1. rutile tin dioxide (P4_2/mnm, No. 136), (101) slab, 10.7 Å thin film: HSE12 calculated minimum direct energy gap 2.745 eV [experimental value: bulk SnO2 (P42/mnm): band gap = 3.6 eV (0 K)]
2. BaPdTe, (110) film, about 11 Å thick (on the ordered crystal's own axes), with Sr for the outermost Ba: HISS calculated minimum direct energy gap 1.292 eV
3. Ga4BNP4 (Cm), (010) surface, 3.6 Å film: PBEsol calculated minimum direct energy gap 1.785 eV
4. monoclinic Ga2SSe2 (Cm, No. 8), (010) slab, 9.4 Å thin film: HSE12s calculated minimum direct energy gap 2.882 eV
5. triclinic InGa3PAs3 (P1, No. 1): HSE06 calculated minimum direct energy gap 0.989 eV
6. α-lithium iridate (C2/m, No. 12), (010) slab, 8.4 Å thin film: HSE06 calculated minimum direct energy gap 1.242 eV [experimental value: bulk Li2IrO3 (C2/m): band gap = 0.34 eV (optical conductivity onset)]
7. Zn3Se2Te (P63mc), (10-10) surface, 7.1 Å film: PBEsol calculated minimum direct energy gap 1.407 eV
8. orthorhombic copper germanium sulfide (Fdd2, No. 43), (010) slab, 5.6 Å thin film: HSE12s calculated minimum direct energy gap 1.382 eV [experimental value: bulk Cu2GeS3 (Cc): band gap = 1.65 eV (powder, 295 K, quantum-efficiency edge)]
9. orthorhombic MgHg2Te3 (Imm2, No. 44), (100) slab, 9.2 Å thin film: HSE06 calculated minimum direct energy gap 1.838 eV
10. tetragonal ZnSb2 (P4_32_12, No. 96): EV93 calculated minimum direct energy gap 1.009 eV
11. hexagonal YH3O3 (P6_3/m, No. 176), (0001) slab, 3.5 Å thin film: HSE12s calculated minimum direct energy gap 6.337 eV
12. rhombohedral PbSnSSe (R-3m, No. 166), (10-10) slab, 3.6 Å thin film: r2SCAN calculated minimum direct energy gap 1.158 eV
13. orthorhombic BeCd2O3 (Cmc2_1, No. 36), (110) slab, 10.0 Å thin film: HSE06 calculated minimum direct energy gap 1.886 eV
14. tetragonal PbSn4S5 (I4, No. 79), (100) slab, 9.1 Å thin film: HSE06 calculated minimum direct energy gap 1.736 eV
15. TiCl2 (Fmm2): rev-vdW-DF2 calculated minimum direct energy gap 0.997 eV
16. PtTe, (101) surface slab, thickness ≈ 14 Å, O substituted for the outermost Te: HSE06 calculated minimum direct energy gap 1.133 eV
17. lanthanum oxybromide, (101) surface slab, thickness ≈ 14 Å, Sb substituted for the outermost La: PBEsol calculated minimum direct energy gap 2.794 eV
18. monoclinic SrYAuSe3 (P2_1/m, No. 11), (010) slab, 6.1 Å thin film: HSE12 calculated minimum direct energy gap 2.138 eV
19. monoclinic Al3B5N5P3 (Cm, No. 8), two-dimensional (2D) nanosheet, 1-layer: HSE06+D3(BJ) calculated minimum direct energy gap 2.980 eV, reciprocal of the direction-averaged inverse hole effective mass 0.308 mₑ
20. monoclinic CsSnF2Br (Cm, No. 8), (010) slab, 10.7 Å thin film: HSE06 calculated minimum direct energy gap 4.063 eV
21. Rb2AuCuTe2, (100) surface slab, slab thickness of about 8 Å, surface indexed in the ordered cell: HISS calculated minimum direct energy gap 2.410 eV
22. tetragonal In4GaP5 (I-4m2, No. 119): r²SCAN+D3(BJ) calculated minimum direct energy gap 1.201 eV [experimental value: Ga0.2In0.8P (alloy, F-43m): band gap = 1.54 eV (single crystal, 300 K, direct, absorption)]
23. orthorhombic HfTi2SiO8 (Imm2, No. 44), (100) slab, 9.6 Å thin film: LDA calculated minimum direct energy gap 1.266 eV
24. trigonal InGa3Al2N6 (P31m, No. 157), (10-10) slab, 4.8 Å thin film: LDA calculated minimum direct energy gap 1.332 eV
25. orthorhombic TlCO2H (Pnna, No. 52): GAM calculated minimum direct energy gap 3.432 eV
26. monoclinic WMo4S4Se6 (Cm, No. 8), two-dimensional (2D) nanosheet, 2 ML: HSE06+D3(BJ) calculated minimum direct energy gap 1.873 eV
27. monoclinic zinc tungstate (P2_1/c, No. 14), (010) slab, 4.7 Å thin film: PBEsol calculated minimum direct energy gap 2.985 eV
28. rhombohedral K5LiSb2 (R-3m, No. 166), (11-20) slab, 11.9 Å thin film: HSE06 calculated minimum direct energy gap 0.763 eV
29. CsK2AsO4 (I-42m), (100) surface, 12.7 Å film: HSE03 calculated minimum direct energy gap 4.196 eV
30. orthorhombic RbSr2BiO5 (Immm, No. 71), (100) slab, 8.5 Å thin film: HISS+SOC calculated minimum direct energy gap 3.547 eV
31. TaO2 (P21/c), (010) surface, 4.8 Å film: optB88-vdW calculated minimum direct energy gap 0.665 eV [experimental value: TaO2 (P42/mnm): band gap = 0.3 eV (film, spectroscopic ellipsometry)]
32. tetragonal Cs2MgSnTe4 (I-42m, No. 121), (100) slab, 13.6 Å thin film: HSE06 calculated minimum direct energy gap 2.239 eV